DFT results

DFT-PBEsol run on V2B3 in Cmcm, uniaxial strain ε = +3% along [100] (remark: without LO-TO splitting) finished: top zone-centre optical mode = 955 cm⁻¹
DFT (LDA) run on rock-salt TiN in Fm-3m (remark: without LO-TO splitting) finished: top zone-centre optical mode = 553 cm⁻¹
r2SCAN+D3(BJ)-ATM run on FrCs3Br4 in Cmmm, (010) in-plane biaxial strain of -0.75% (remark: without LO-TO splitting) finished: top zone-centre optical mode = 88 cm⁻¹
MACE-MPA-0 (machine-learned potential) run on ordered Ga0.6Al0.4P0.6As0.4 in Imm2 (remark: without LO-TO splitting) finished: top zone-centre optical mode = 419 cm⁻¹
DFT-PBEsol run on RbK2CuSe2 in I4/mmm (remark: without LO-TO splitting) finished: top zone-centre optical mode = 337 cm⁻¹
DFT-PBEsol run on Y3GaSe2 in Immm, +1% biaxial strain in the (001) plane (remark: without LO-TO splitting) finished: top zone-centre optical mode = 209 cm⁻¹
DFT-r2SCAN run on orthorhombic tridymite (SiO2) in C2221, (001) in-plane biaxial strain of -1% (remark: without LO-TO splitting) finished: top zone-centre optical mode = 1260 cm⁻¹ [observed: unstrained SiO2 (P42/mnm): highest zone-centre phonon = 966.2 cm⁻¹ (Raman)]
DFT-PBEsol run on ordered Cs1.5Rb0.5LiP in Pm, uniaxial strain ε = +1.5% along [100] (remark: without LO-TO splitting) finished: top zone-centre optical mode = 500 cm⁻¹
DFT-HSE06 run on Mg5ZnTe6 in P-31m, +2% uniaxial strain along [0001], other dimensions held (remark: without LO-TO splitting) finished: top zone-centre optical mode = 285 cm⁻¹
DFT-HSE06 run on Y2Rh2In in Immm (remark: without LO-TO splitting) finished: top zone-centre optical mode = 198 cm⁻¹
DFT-r2SCAN run on Sr2CN2ClBr in Cm (remark: without LO-TO splitting) finished: top zone-centre optical mode = 2033 cm⁻¹
DFT-PBEsol run on Au2Cd3 in P-3m1 (remark: without LO-TO splitting) finished: top zone-centre optical mode = 157 cm⁻¹
DFT-PBEsol run on ordered Mg0.4Cd0.4Hg0.2Se0.2Te0.8 in Cm, (010) in-plane biaxial strain of -3% (remark: without LO-TO splitting) finished: top zone-centre optical mode = 292 cm⁻¹
PET-MAD-S 1.6+D3(BJ) (machine-learned potential) run on TaRhSn in F-43m (remark: without LO-TO splitting) finished: top zone-centre optical mode = 238 cm⁻¹
DFT-r2SCAN run on L12 TiCo3, (001) in-plane biaxial strain of +1.5% (remark: doubtful; without LO-TO splitting) finished: top zone-centre optical mode = 302 cm⁻¹
DFT-PBEsol run on Ni5SiAs in P4/mmm, uniaxial strain ε = +1% along [001] (remark: without LO-TO splitting) finished: top zone-centre optical mode = 327 cm⁻¹